Simulation summary

With GW (G₀W₀@PBEsol), we obtain for rock-salt BaO in Fm-3m (at 6 GPa) a theoretical band gap of 2.9 eV. In experiments on BaO (rocksalt, Fm-3m) at ambient pressure, the band gap is 4.0 eV.

With EAM (force field), we obtain for PtCuAl in P3m1 (remark: doubtful: it relaxed to a cell whose proportions differ from the given one's by over 8%) a mean atomic volume of 14 Å³/atom.

With rSCAN, we obtain for cubic ZnSe (+2% strain applied along the [001] axis) a directionally averaged hole effective mass (harmonic mean) of 0.276 mₑ, an energy relative to the unstrained structure of 1.494 meV per atom and a σ<sub>uniaxial</sub> (tensile > 0) of 1.098 GPa. Measurements on unstrained ZnSe (F-43m) find a hole mass of 0.6 m_e (density-of-states).

Calculations on WC-type NbN (+1% strain applied along the [11-20] axis) with PBEsol yield a density of electronic states g(E) within roughly 0.2 eV on either side of the Fermi level of 0.119 states/eV per atom, a polarization-averaged intraband plasma energy of 1.687 eV, a ⟨ρλ⟩ (orientational average) of 56.18 10⁻¹⁶ Ω m², an energy relative to the unstrained structure of 1.729 meV per atom and a σ<sub>uniaxial</sub> (tensile > 0) of 5.096 GPa. In experiments on NbN (Fm-3m), the plasma energy is 9.15 eV (film, Drude-Lorentz fit to a published dielectric function).

Calculations on rock-salt SrS in Fm-3m (+3% shear strain between [001] and [110]) with PBE+D3 yield a theoretical band gap of 2.4 eV. In the lab, unstrained SrS (face-centred cubic, Fm-3m) shows a band gap of 4.3 eV.

Calculations on zinc-blende InAs in F-43m (at 1.5 GPa) with PBEsol yield a mean atomic volume of 28 Å³/atom. In experiments on InAs (F-43m) at ambient pressure, the volume is 27.79 Å³/atom (diffraction).

With PBE+D3(BJ), we obtain for cubic GaP ((001) biaxial strain, ε = -2.4%) an average electron effective mass of 0.31 mₑ. In the lab, GaP (F-43m) shows an electron mass of 0.25 m_e (n-type, cyclotron mass, B along [100], pulsed-field cyclotron resonance).

Calculations on HfWSi in P3m1 with r²SCAN yield a single-crystal elastic constant C13 of 141.0 GPa, a single-crystal elastic constant C33 of 259.4 GPa, a single-crystal elastic constant C44 of 88.96 GPa, a polarization-averaged intraband plasma energy of 3.131 eV, a Drude ħω_p (ab-plane component) of 3.433 eV and an unscreened plasma frequency along c of 2.418 eV.

Calculations on Sc2C in P-3m1 with PBEsol yield a density of 3.216 g/cm3, an avg. NN distance r<sub>NN</sub> of 2.257 Å, a cell length a of 3.287 Å, a cell length c of 5.623 Å and an average Sc-site bond length (3 nearest neighbors) of 2.257 Å.

Calculations on wurtzite MgSe in P63mc with PBEsol yield a mean atomic volume of 26 Å³/atom.

With PBEsol, we obtain for Cd<sub>2</sub>PbS<sub>3</sub> in I-4m2 (constrained to the Cd<sub>2</sub>HgS<sub>3</sub> lattice) an avg. NN distance r<sub>NN</sub> of 2.495 Å and an average Pb-site bond length (4 nearest neighbors) of 2.715 Å.

Calculations on VWSi<sub>4</sub> in Cmmm (constrained to the TaWSi<sub>4</sub> lattice) with PBEsol yield a resistivity ρ at 300 K of 17 micro-ohm cm.

Calculations on wurtzite LiI ([11-20], [0001] shear strain component = +3%) with HSE06@PBE yield a theoretical band gap of 5.3 eV. When LiI (P63mc) is measured, the optical gap is 6.12 eV (film, exciton spectrum).

With PBEsol, we obtain for GaBNP in P3m1 (+3% biaxial strain parallel to (0001), zero out-of-plane strain) (remark: doubtful: the gap is so narrow that the bands may be inverted) a directionally averaged hole effective mass (harmonic mean) of 0.369 mₑ.

With GLLB-SC, we obtain for ordered In<sub>0.5</sub>Ga<sub>0.5</sub>N in P3m1 (+2.4% biaxial strain parallel to (0001), zero out-of-plane strain) a directionally averaged hole effective mass (harmonic mean) of 0.234 mₑ.

Calculations on zinc-blende InSb in F-43m (under an applied pressure of 8 GPa) with PBE (remark: without LO-TO splitting) yield a maximum zone-center phonon frequency (no LO-TO splitting) of 202 cm-1. In the lab, InSb (zincblende, F-43m) at ambient pressure shows a highest zone-centre phonon of 179.6 cm⁻¹ (300 K, polarized micro-Raman).

With r²SCAN, we obtain for zinc-blende Si<sub>0.5</sub>Ge<sub>0.5</sub> in F-43m ((001) biaxial strain, ε = -0.5%) a directionally averaged hole effective mass (harmonic mean) of 0.160 mₑ, an energy relative to the unstrained structure of 0.555 meV per atom and an avg. in-plane stress (+ = tension) of -0.834 GPa.

Calculations on gamma-TiAl in P4/mmm with PBEsol yield a density of electronic states g(E) within roughly 0.2 eV on either side of the Fermi level of 0.907 states/eV per atom, an avg. Fermi velocity v<sub>F</sub> of 3.679 10⁵ m/s, a polarization-averaged intraband plasma energy of 4.936 eV, a Drude ħω_p (ab-plane component) of 5.124 eV, an unscreened plasma frequency along c of 4.538 eV and a ⟨ρλ⟩ (orientational average) of 8.616 10⁻¹⁶ Ω m².

With r²SCAN, we obtain for marcasite-type FeSe2 in Pnnm a mean atomic volume of 16 Å³/atom. Experimentally, it has a volume of 16.61 Å³/atom (diffraction).

Calculations on Li<sub>4</sub>H<sub>3</sub>I in Pm-3m with vdW-DF-cx (remark: doubtful) yield a directionally averaged hole effective mass (harmonic mean) of 0.833 mₑ.

With PBE, we obtain for LaGa<sub>2</sub> in P6/mmm a density of electronic states g(E) within roughly 0.2 eV on either side of the Fermi level of 0.539 states/eV per atom and an avg. Fermi velocity v<sub>F</sub> of 4.700 10⁵ m/s.

Calculations on Mg<sub>2</sub>ZnO<sub>3</sub> in I4/mmm ((001) biaxial strain, ε = +2.25%) with PBE+D3(BJ) yield a theoretical direct gap E<sub>g</sub>,dir of 3.169 eV.

Calculations on TiSiC<sub>2</sub> in P3m1 with PBEsol (remark: doubtful) yield a static dielectric constant of 23.

With PBEsol, we obtain for Mg<sub>4</sub>Ni<sub>3</sub>AgSb<sub>4</sub> in P-43m a speed of sound (shear waves, polycrystal) of 2.652 km/s and a Debye temperature from elastic constants of 329.0 K.